We ran PBE0 on yttrium aluminium monoclinic (YAM) and found that its volume is 13.5 Å³/atom. As measured, it has a volume of 13.60 Å³/atom (293 K, diffraction).